MACE-MPA-0 (machine-learned potential) gives cristobalite-type BAsO4 (space group #82) (ε_biax = +0.5% in the (001) plane) a ΔE vs. the undeformed cell of 0.121 meV per atom and a ⟨σ∥⟩ (tension positive) of 0.308 GPa.
r2SCAN gives B2AsSb (space group #160) a conduction-band effective mass of 0.30 m₀.
PBEsol predicts that rhombohedral GeTe has a second-order elastic constant C13 of 25.79 GPa, a second-order elastic constant C33 of 56.41 GPa, a second-order elastic constant C44 of 41.11 GPa, a Poisson's ratio νH in the Hill approximation of 0.199, a longitudinal wave velocity of the polycrystalline aggregate of 3.731 km/s and a vt (polycrystal) of 2.288 km/s. In experiments on GeTe (R3m), the Poisson's ratio is 0.27 (resonant ultrasound spectroscopy at room temperature), the longitudinal speed of sound is 3.384 km/s (rhombohedral, ceramic, 300 K, ultrasonic flaw detector) and the transverse speed of sound is 1.8 km/s (polycrystal, resonant ultrasound spectroscopy).
PBEsol predicts that rorisite (CaFCl) (space group P4/nmm) has a lowest zone-center optical phonon frequency (negative if imaginary) of 139.9 cm-1, a lattice thermal conductivity at 300 K, averaged over x, y and z of 3.251 W/m-K, a 300 K lattice thermal conductivity (LTC) transverse to the c axis of 3.911 W/m-K, a c-axis phonon thermal conductivity κph at T = 300 K of 1.930 W/m-K and an average lattice thermal conductivity of the isotopically pure crystal at 300 K of 3.284 W/m-K.
r2SCAN predicts that the titanium tantalum nitride TiTaN2 (space group #187) has a product of resistivity and electron mean free path, averaged over directions of 11.38 10⁻¹⁶ Ω m², a bulk resistivity × MFP, basal plane of 17.40 10⁻¹⁶ Ω m², a ρλ along the c-axis of 6.726 10⁻¹⁶ Ω m², a Poisson's ratio νH in the Hill approximation of 0.265, a longitudinal wave velocity of the polycrystalline aggregate of 7.258 km/s and a vt (polycrystal) of 4.104 km/s.
PBEsol predicts that sederholmite (NiSe) has a B0 of 138 GPa.
PBEsol predicts that the sodium calcium arsenide NaCaAs (space group #129) (remark: doubtful) has a mean high-frequency relative permittivity of 6.944 and a n∞ (orientational average) of 2.635.
PET-OMAD-S (machine-learned potential) gives AuAlGa intermetallic (space group #216) (1/1 SL) a formation energy from the elements of -0.34 eV/atom.